Ca2BiAsO6 [Cmc21], Sb substituting for Bi, 1 in 4 by HSE06 => substitution energy -0.28 eV
half-Heusler ZrNiGe by r2SCAN-L => CBM effective mass 0.72 m_0
monoclinic calcium molybdate (CaMoO4) [P2/c] by DD-RSH-CAM => computed Eg 5.69 eV; vs experimental value: CaMoO4 (tetragonal scheelite, I41/a): band gap 3.79 eV (powder, UV-vis diffuse reflectance)
orthorhombic AlBNP [Pmc21], oxygen incorporated on the nitrogen sublattice (ON), 1-in-8 replacement by r2SCAN+D3(BJ) => substitution energy -1.02 eV
C49 hafnium digermanide (110) surface, d_slab = 7.3 Å by PBEsol => N(E) within ~0.2 eV of EF 0.531 states/eV per atom
orthorhombic K2AuCoO4 (010) surface [Amm2], d_slab = 8.8 Å by HISS => max. atomic spin moment ms 1.780 μB
monoclinic Fe2Pt2Ni5 [C2/m] by r2SCAN => lowest zone-center optical phonon frequency (negative if imaginary) 71.28 cm⁻¹
Ga2GeSe [I-42d], (110) surface, 8.1 Å film by vdW-DF-cx => electron affinity 3.82 eV
D019 Fe3Sn, magnesium incorporated on the tin sublattice (MgSn), 1-in-6 replacement by r2SCAN (remark: doubtful: the cells may differ in a second way, such as a distortion that only some of them made, so their differences needn't come from the stated change) => lattice parameter along the a axis 5.478 Å, c-axis lattice parameter 4.325 Å, mean distance between the dopant and its 12 nearest neighbours 2.733 Å, volume change per atom -0.805 %
orthorhombic AuGaTe2 [Ibam] by PET-OMAD-S+D3(BJ) (machine-learned potential) (remark: doubtful: it relaxed to a cell whose proportions differ from the given one's by over 8%) => average volume per atom 25.0 Å³ per atom
Rb2Cd2OSe2 [C2/m] by HSE06 => computed max. energy gap near EF 2.384 eV, computed energy gap between occupied and unoccupied states 2.384 eV
orthorhombic In2AlNP2 (010) surface [Imm2], d_slab = 9.8 Å by PBEsol (remark: doubtful: the gap is so narrow that the bands may be crossed or inverted) => computed lowest direct bandgap 0.083 eV
triclinic Cd2Hg2STe3 [P1] by LDA => computed energy gap between occupied and unoccupied states 0.000 eV
PdCu5Zn6 [Cmmm], neutral Cu vacancy (site 2 of 3), 36-atom cell by r2SCAN+D3(BJ) => N(E) within ~0.4 eV of EF 0.277 states/eV per atom
MoCoNi2, (001) surface slab, thickness ≈ 8 Å, indexed as {0001} in the underlying hexagonal cell, Ir substituted for the outermost Co by HSE06 => computed Eg 0.00 eV
triclinic SnGe2Si4 [P1], antimony incorporated on the tin sublattice (SbSn) (next to 1 Ge, 1 Si and 2 Sn), 1-in-4 replacement by mBEEF (remark: doubtful: it includes the strain energy of another functional's geometry) => substitution energy 0.54 eV
Ta4AlC3 MAX phase, sodium incorporated on the tantalum sublattice (NaTa) (3-fold site), with 12.5% sodium by HSE06 => N(E) within ~0.4 eV of EF 0.253 states/eV per atom
monoclinic ScGa2AlO6 [C2/c] by r2SCAN+rVV10 => average volume per atom 10.7 Å³ per atom
tetragonal Rb2MgSnTe4 [I-42m] by HLE17 => directionally averaged hole effective mass (harmonic mean) 0.943 m_0
tetragonal VRhNiZn [P4mm] by r2SCAN => lattice parameter along the a axis 2.731 Å, c-axis lattice parameter 6.750 Å, density 9.169 g/cm³, ⟨dNN⟩ 2.533 Å, minimum nearest-neighbour distance 2.511 Å
durangite (NaAlAsO4F), neutral fluorine monovacancy (VF), simulation box of 32 atoms by r2SCAN => net μ_spin per cell 1 μB, max. atomic spin moment ms 0.061 μB
Ge2SeTe [Pmc21], sheet, 1 layer by rev-vdW-DF2 => enthalpy of formation -0.02 eV atom⁻¹
monoclinic Mg6InGa5 (010) surface [C2/m], d_slab = 19.3 Å by HSE06 (remark: doubtful: it includes the strain energy of another functional's geometry) => specific surface energy 0.73 J m⁻²
tetragonal La2RhAu3Zn4 [P-4m2], neutral gold monovacancy (VAu) (4-fold site), simulation box of 30 atoms by HSE06 => N(E) within ~0.4 eV of EF 0.489 states/eV per atom